## ordered Ga$_{0.2}$Al$_{0.8}$As (space group I$\bar{4}$m2, tetragonal)
PBEsol results
remark: doubtful
m$_{e}$*: 0.32 m0

## C$_{6}$H$_{8}$B$_{2}$O$_{4}$ (space group P$\bar{1}$, triclinic), biaxially strained by +2.4% in the (010) plane
GW (G₀W₀@r2SCAN) results
computed minimum direct band gap: 5.971 eV

## Rb$_{2}$SiH$_{6}$ (space group Fm$\bar{3}$m, cubic)
HSE06 results
computed minimum direct band gap: 3.569 eV
polycrystalline shear modulus in the Voigt-Reuss-Hill approximation: 10.03 GPa
Young's modulus (Voigt–Reuss–Hill average): 25.30 GPa
elastic stiffness c11: 30.75 GPa
elastic stiffness c12: 11.03 GPa
elastic stiffness c44: 10.15 GPa

## TaCo$_{2}$Al$_{5}$ (space group I4/mmm, tetragonal)
r2SCAN results
electronic density of states near the Fermi level (within about 0.2 eV): 0.161 states/eV per atom

## C$_{4}$H$_{9}$PO$_{4}$S (space group Pc, monoclinic), +3% axial strain in the [001] direction
r2SCAN+D3(BJ) results
cell volume per atom: 10.7 Å³/atom

## Ca$_{2}$Se$_{3}$ (space group P$\bar{1}$, triclinic)
LDA results
bulk elastic modulus: 50 GPa

## Pb$_{2}$Cd$_{2}$SnSe$_{5}$ (space group Cm, monoclinic), keeping the Pb$_{2}$Cd$_{2}$ZnSe$_{5}$ lattice
HSE06 results
computed VBM–CBM gap: 0.86 eV

## Mn$_{3}$NiS$_{6}$ (space group R$\bar{3}$, rhombohedral)
r2SCAN results
remark: doubtful
cell volume per atom: 17.1 Å³/atom

## BaLaTi$_{2}$N$_{5}$ (space group P4/mmm, tetragonal), +1% axial strain in the [001] direction
LDA results
computed VBM–CBM gap: 0.00 eV

## Ba$_{4}$IrS$_{6}$ (space group R$\bar{3}$c, rhombohedral)
r2SCAN results
formation energy from the elements: -1.82 eV per atom

## V3FeAl2C2 (space group P3m1)
r2SCAN results
remark: doubtful: the run may have ended in a false, metastable or unconverged electronic or spin state
total magnetic moment per atom: 0.00 μB/atom

## aluminium trichloride (space group R$\bar{3}$, rhombohedral)
rev-vdW-DF2 results
cell volume per atom: 22.0 Å³/atom
lab value: AlCl3 (C2/m): volume = 22.09 Å³/atom (diffraction)

## LaInWO$_{6}$ (space group P312, trigonal)
GAM results
formation energy from the elements: -2.05 eV per atom

## Rh$_{6}$PdCu (space group C2/m, monoclinic)
LDA results
remark: doubtful: it includes the strain energy of another functional's geometry
formation energy from the elements: 0.09 eV per atom

## Pt4Au3 (space group R3)
r2SCAN results
electronic density of states near the Fermi level (within about 0.2 eV): 0.839 states/eV per atom

## Ti$_{2}$MoTe$_{6}$ (space group C2/m, monoclinic)
r2SCAN+rVV10 results
⟨d$_{NN}$⟩ (Ti site, 8-fold coordination): 2.977 angstrom

## Ca2TiO4 (space group I4/mmm)
r2SCAN results
direction-averaged hole mass m$_{h}$ (harmonic mean): 1.387 m0

## IrCo$_{3}$Ni (space group Imm2, orthorhombic), biaxially strained by -2% in the (010) plane
rVV10 results
total magnetic moment per atom: 0.00 μB/atom

## ordered Cd$_{0.75}$Zn$_{0.25}$S (space group P$\bar{4}$3m, cubic)
DD-r2SCANH results
computed VBM–CBM gap: 2.75 eV

## Si3Ge5O16 (space group P1)
TPSS results
direction-averaged hole mass m$_{h}$ (harmonic mean): 3.979 m0

## Hg$_{2}$PoTe (space group P4/mmm, tetragonal), +1% axial strain in the [110] direction
HSE12 results
electronic density of states near the Fermi level (within about 0.2 eV): 0.440 states/eV per atom
mean magnitude of the group velocity on the Fermi surface: 8.102 10⁵ m/s
ΔE vs. the undeformed cell: 0.685 meV atom⁻¹
uniaxial stress (tension positive): 0.823 GPa

## MnRhCoGe (space group F$\bar{4}$3m, cubic), -2% axial strain in the [111] direction
PET-OMat-S (machine-learned potential) results
cell volume per atom: 12.9 Å³/atom

## IrCo$_{3}$Al$_{4}$ (space group P4/mmm, tetragonal)
PBEsol results
computed VBM–CBM gap: 0.00 eV

## La3O (space group P6322)
PBEsol results
cell volume per atom: 26.3 Å³/atom